Calculated properties

We ran SOGGA on Cs<sub>4</sub>MgCdSn<sub>2</sub> (C2/m) and found that its calculated E<sub>gap</sub> is 0.21 eV.
When ScB4N5 (I-4) is calculated with HSE, the calculated E<sub>gap</sub> is 4.85 eV.
We ran N12-SX on PbBi<sub>2</sub>Te<sub>2</sub>Se<sub>2</sub> (P2/m) (uniaxial strain ε = -3% along [100]) and found that its calculated E<sub>gap</sub> is 0.65 eV.
When urea phase IV (CH<sub>4</sub>N<sub>2</sub>O) (under 2 GPa pressure) is calculated with LDA, the calculated E<sub>gap</sub> is 5.11 eV.
We ran optB88-vdW on hexagonal Mg<sub>2</sub>Ni (P6<sub>2</sub>22) (under +1.5% shear between [11-20] and [1-100]) and found that its calculated E<sub>gap</sub> is 0.00 eV.
We ran r2SCAN+D3(BJ) on NbS2H (R3m) and found that its calculated E<sub>gap</sub> is 1.88 eV.
We ran GGA-PBEsol on ordered W0.5Mo0.5PAs (Cm, no. 8) ((010) biaxial strain, ε = +0.75%) and found that its calculated E<sub>gap</sub> is 0.00 eV.
When RuRhCo6 (Pmm2) (+1% biaxial strain in the (001) plane) is calculated with GGA-PBEsol, the calculated E<sub>gap</sub> is 0.00 eV.
When scheelite GdNbO<sub>4</sub> is calculated with HSE, the calculated E<sub>gap</sub> is 5.48 eV. In experiments on GdNbO4 (C2/c), the optical gap is 4.93 eV (from a fit that allows for excitons, at an unstated temperature, by diffuse reflectance, on a powder).
When HfMnIr<sub>2</sub>Co<sub>2</sub>Ga<sub>2</sub> (P-4m2) is calculated with HSE, the calculated E<sub>gap</sub> is 0.00 eV.
When Mn<sub>5</sub>Pt<sub>4</sub>Au (P4/mmm) is calculated with HSE12s (remark: not the ground state), the calculated E<sub>gap</sub> is 0.00 eV.
When LaYO<sub>3</sub> (R-3) is calculated with rev-vdW-DF2, the calculated E<sub>gap</sub> is 4.00 eV.